Calculated properties

Crystal & Space group & Case & Functional & Remark & Result & experimental value \\
\hline
SrC2N2S2 & C2/c & -2% biaxial strain in the (001) plane & r2SCAN & - & mh* (harmonic average over directions) 1.793 m_0; strain energy 3.229 meV atom⁻¹; mean in-plane stress (negative in compression) -1.213 GPa & - \\
Al₂NP & P-6m2 & - & LDA & - & mh* (harmonic average over directions) 1.172 m_0 & - \\
2H-tungsten diselenide & P6₃/mmc & - & GFN1-xTB (tight binding) & - & mh* (harmonic average over directions) 0.770 m_0 & WSe2 (1H monolayer, P63/mmc): hole mass 0.4 m_e (monolayer, doped, scanning SET compressibility) \\
HfO₆Si₂ & C2 & in the GeSi₂O₆ lattice & PBE & - & mh* (harmonic average over directions) 2.010 m_0 & - \\
MnAl2Te4 & Fmm2 & -1.6% biaxial strain in the (001) plane & PBEsol & doubtful & mh* (harmonic average over directions) 0.338 m_0 & - \\
cubic BaTiO3 & Pm-3m & +1.5% biaxial strain in the (001) plane & r2SCAN & doubtful & mh* (harmonic average over directions) 1.148 m_0 & - \\
CGe₂O₆ & C2 & - & PBE+rVV10L & - & mh* (harmonic average over directions) 3.711 m_0 & - \\
LaLuO₃ (lanthanum lutetium oxide) & C2/m & +1.5% strain along [010], no Poisson relaxation & PBE & doubtful & mh* (harmonic average over directions) 2.442 m_0 & - \\
GeZnO2 & P3m1 & - & LDA & - & mh* (harmonic average over directions) 0.941 m_0 & - \\
ordered Ge₀.₂Si₀.₈C & I-4m2 & - & PBE & - & mh* (harmonic average over directions) 0.467 m_0; Hill shear modulus 177.4 GPa; Hill-averaged Young's modulus 413.0 GPa; elastic constant C11 474.8 GPa; elastic constant C12 18.49 GPa & - \\
K4Cl3Br & Pmmm & - & PBE & - & mh* (harmonic average over directions) 0.958 m_0 & - \\
α-beryllium chloride & - & - & GLLB-SC & - & mh* (harmonic average over directions) 3.141 m_0 & - \\
AlBGaN₃ & P3m1 & external pressure of 1.5 GPa & PBEsol & - & mh* (harmonic average over directions) 0.649 m_0 & - \\
Li₂GeS₃ (lithium metathiogermanate) & Cc & - & PBE+D3(BJ) & doubtful & mh* (harmonic average over directions) 0.837 m_0 & - \\
O₅TiW & Cc & biaxial ε∥ = +0.8%, (100) plane & PBE+U & - & mh* (harmonic average over directions) 3.295 m_0 & - \\
YTaBr7Cl & P1 & +2.4% biaxial strain in the (100) plane & PBE+D3(BJ) & doubtful & mh* (harmonic average over directions) 1.617 m_0 & - \\
InAl2P2As & P3m1 & +2.25% shear strain between [1-100] and [11-20] & PBE+D3(BJ) & - & mh* (harmonic average over directions) 0.217 m_0 & - \\
Ba₂AlTaO₆ (barium aluminum tantalate) & P4/mmm & biaxially strained by +2% in the (100) plane, cell otherwise fixed & PBEsol & doubtful & mh* (harmonic average over directions) 1.485 m_0 & - \\
GeO₇Sc₂Ti & Cm & - & PBE & doubtful & mh* (harmonic average over directions) 4.230 m_0 & - \\
BaSrHfTiO6 & Cm & +2% uniaxial strain along [001] & PBE & doubtful & mh* (harmonic average over directions) 1.391 m_0 & - \\
orthorhombic molybdenum(VI) oxide & - & +1.8% shear, axes [010] and [100] & LDA & - & mh* (harmonic average over directions) 1.592 m_0; strain energy 0.532 meV atom⁻¹; shear stress τ 0.802 GPa & - \\
rock-salt AgBr & Fm-3m & - & PBE & - & mh* (harmonic average over directions) 0.581 m_0 & hole mass 1.1 m_e \\
BaAlBO3F2 & P-62c & - & PBEsol & doubtful & mh* (harmonic average over directions) 4.375 m_0 & - \\
MgZn3O4 & P3m1 & at 3 GPa & PBEsol & - & mh* (harmonic average over directions) 0.696 m_0 & - \\
GaN₈Y₇ & P3m1 & in the In₇GaN₈ lattice & LAK & - & mh* (harmonic average over directions) 2.373 m_0 & - \\
Ba₂O₆PbZr & P4/mmm & uniaxial strain ε = +3% along [001] & PBEsol & doubtful: the gap is so narrow that the bands may be inverted & mh* (harmonic average over directions) 1.543 m_0 & - \\
CdS₆Sn₅ & Pm & - & r2SCAN+rVV10 & - & mh* (harmonic average over directions) 0.330 m_0 & - \\
pyrochlore scandium disilicate & - & external pressure of 6 GPa & rSCAN & - & mh* (harmonic average over directions) 1.395 m_0 & - \\
K2CuSb & Cmcm & +2% biaxial strain in the (001) plane, other dimensions held & TASK & - & mh* (harmonic average over directions) 1.893 m_0 & - \\
HfO₆Sr₂Ti & P4/m & biaxial ε∥ = +1.5%, (001) plane & PBE & - & mh* (harmonic average over directions) 1.288 m_0; strain energy 4.967 meV atom⁻¹; mean in-plane stress (negative in compression) 4.268 GPa & - \\
ilmenite-type LiTaO3 & R-3 & - & PBE & - & mh* (harmonic average over directions) 1.808 m_0 & - \\
Pb₂ZrTiO₆ (PZT 50/50) & Pmm2 & biaxial ε∥ = +0.8%, (001) plane & PBEsol & doubtful & mh* (harmonic average over directions) 0.530 m_0 & - \\